Simulation summary

Ca₆As₂ICl₂Br₃ (No. 25) | SevenNet-l3i5 (machine-learned potential) | volume 30.3 Å³/atom
ZnSe (zinc selenide), (110)-oriented slab, approximately 8 Å thick, with O on the outermost Se sites | DFT-PBEsol | theoretical smallest direct gap 0.502 eV
CdZnSSe (No. 25), +0.75% biaxial strain in the (100) plane, {100} in the parent tetragonal cell | HSE06@PBE | theoretical widest gap near the Fermi level 1.840 eV | theoretical gap between filled and empty levels 1.840 eV [measured: Cd0.5Zn0.5S0.5Se0.5 (wurtzite, P63mc): band gap = 2.43 eV (film, 300 K, optical transmission)]
ordered Si₀.₅Ge₀.₅(10-10) surface (No. 186), 13.6 Å slab, dangling bonds saturated with H | r2SCAN+rVV10 | theoretical band gap 0.79 eV [measured: Si0.5Ge0.5 (alloy, amorphous): optical gap = 1.45 eV (film, hydrogenated a-Si,Ge:H, about 50 at.% Ge, glow discharge, Tauc plot)]
orthorhombic Mo₂C | DFT-r2SCAN | density of states within about 0.4 eV of the Fermi level 0.522 states/eV per atom
SnI₂ (tin iodide) (No. 164) | PBE+D3(BJ) | volume 40.2 Å³/atom
CaAg (Cmcm), (010) surface, 22.8 Å film | PW91 (remark: doubtful: it includes the strain energy of another functional's geometry) | surface energy 0.57 J/m2
CdZnCl4 (C2/m) | PET-OMAD-S+D3(BJ) (machine-learned potential) | volume 21.6 Å³/atom
beta-Ga2O3 (C2/m), (100) surface, 11.8 Å film | DFT (LDA) | ionization potential 7.31 eV
MgZn₂O₃ (magnesium zinc oxide) (No. 146), neutral vacancy on the Mg sublattice (site 1 of 2), pure-element reservoirs, 24-atom supercell | DFT (LDA) (remark: doubtful: it includes the strain energy of another functional's geometry) | formation energy 8.70 eV
ZrTiGe₂Si₂ (No. 22) | DFT-r2SCAN | density of states within about 0.2 eV of the Fermi level 0.339 states/eV per atom
CaAl₂CGe (No. 156), neutral vacancy on the Ge sublattice, pure-element reservoirs, 30-atom supercell | SCAN (remark: doubtful: it includes the strain energy of another functional's geometry) | formation energy 1.57 eV
CaIn₂ intermetallic (No. 194), biaxially strained by -2.4% in the (0001) plane | DFT (LDA) | density of states within about 0.4 eV of the Fermi level 0.163 states/eV per atom
corundum-type Ti2O3 (R-3c), (0001) surface, 4.6 Å film | WC | density of states within about 0.2 eV of the Fermi level 0.625 states/eV per atom
ferroelectric LiTaO3 (R3c), neutral Li vacancy, 40-atom cell, from the pure elements | SevenNet-0+D3(BJ) (machine-learned potential) | formation energy 4.65 eV
Na₃Cl₂I(11-20) surface (No. 164), film thickness 8.5 Å | vdW-DF2 (remark: doubtful: it includes the strain energy of another functional's geometry) | surface energy 0.32 J/m2